First-principles data

Calculations on lithium orthotantalate [P2/c, monoclinic] with r²SCAN yield a volume of 9.3 Å³ per atom. Experimentally, Li3TaO4 (C2/c) has a volume of 9.43 Å³/atom (293 K, diffraction).

With HSE, we obtain for ZrOSe [P213, cubic] a computed least direct gap of 3.61 eV and a computed band gap with spin-orbit coupling of 2.80 eV.

With r²SCAN, we obtain for TiClF3 [I41/a, tetragonal] a net moment of 0.00 μB per atom.

With HSE06, as a correction to r2SCAN+rVV10, we obtain for a (010) slab of vanadium oxytrifluoride [Imm2, orthorhombic] an ionisation energy by HSE06 of 11.31 eV and an electron affinity by HSE06 at the most stable face of 6.50 eV.

With r2SCAN0, we obtain for palladium(II) fluoride [Pa-3, cubic] a net moment of 0.00 μB per atom.

With HSEsol, we obtain for calcium oxide [P63/mmc, hexagonal] a computed band gap of 4.55 eV. When CaO (Fm-3m) is measured, the band gap is 6.9 eV (direct, optical).

With r2SCANh, we obtain for Cu5GaSi2Se8 [P1] a computed band gap with spin-orbit coupling of 0.75 eV, a density of 5.31 g/cm³ and an energy above competing phases of 27 meV/atom.

With derived from HSE06, and from the study of self-trapping (r2SCAN+rVV10, with the carrier's self-interaction removed), with any spin-orbit correction, we obtain for Ge2NbOF7 [P21, monoclinic] a computed band gap, with any spin-orbit shift, less the depth of the self-trapped hole's level of 1.62 eV.